Computed values

TiCo4Al3 in I4/mmm, at 9 GPa by PBEsol → net magnetization 0.05 μ_B/atom
La2Pt5Si2 in P4/mmm by PBEsol+SOC (remark: doubtful) → density of electronic states g(E) within roughly 0.2 eV on either side of the Fermi level 0.484 states/eV per atom
SrAuAs in P-6m2, hexagonal, (0001) biaxial strain, ε = +2.4% by r2SCAN → strain perpendicular to the (0001) plane -1.369 %
NbCrN in P4/nmm, -0.8% biaxial strain in the (100) plane by revTPSS → density of electronic states g(E) within roughly 0.2 eV on either side of the Fermi level 0.371 states/eV per atom
WTi2IrO8 in Cmm2, orthorhombic, pressurized to 20 GPa by r2SCAN → density of electronic states g(E) within roughly 0.4 eV on either side of the Fermi level 0.197 states/eV per atom
MgIr2CoC in P4/mmm by MS-B86bl → density of electronic states g(E) within roughly 0.2 eV on either side of the Fermi level 0.309 states/eV per atom, near-EF spin polarization -45.92 %, max. atomic spin moment ms 1.517 μB
CdPb4Se5 in I4/mmm, tetragonal, (110)-plane biaxial strain: +2%, cell clamped out of plane by HSE06 → calculated band-gap energy 0.97 eV
ScPt2Au in P4/mmm, tetragonal by WC → density of electronic states g(E) within roughly 0.2 eV on either side of the Fermi level 0.113 states/eV per atom
La2AsSe in Pmmn, orthorhombic by HISS → calculated band-gap energy 0.00 eV
CaInSn4 in Immm, orthorhombic, in the unit cell of SrInSn4 by SCAN+rVV10 → density of electronic states g(E) within roughly 0.2 eV on either side of the Fermi level 0.453 states/eV per atom
C6H8N8O8 in C2/m, monoclinic, pressurized to 3 GPa by GLLB-SC → calculated band-gap energy 1.45 eV
RbAuI4O12 in C2, monoclinic by M06-HF → calculated direct band gap 10.08 eV [expt.: band gap = 2.5 eV]
BiMoN3 in Ama2, orthorhombic, +2% [100] uniaxial strain by PBEsol → hole conductivity effective mass (directional harmonic mean) 0.465 m0, strain energy 3.635 meV per atom, uniaxial stress (+ tensile, − compressive) 3.839 GPa
Cs2NaSbO4 in I-4, tetragonal by r2SCAN → formation energy -1.73 eV per atom
C26H26S2 in P-1, triclinic, pressurized to 1 GPa by rVV10 → lowest zone-center optical phonon frequency (negative if imaginary) 61.63 cm^-1
TiSTe in I212121, orthorhombic by PBEsol → atomic volume 28.3 Å³ per atom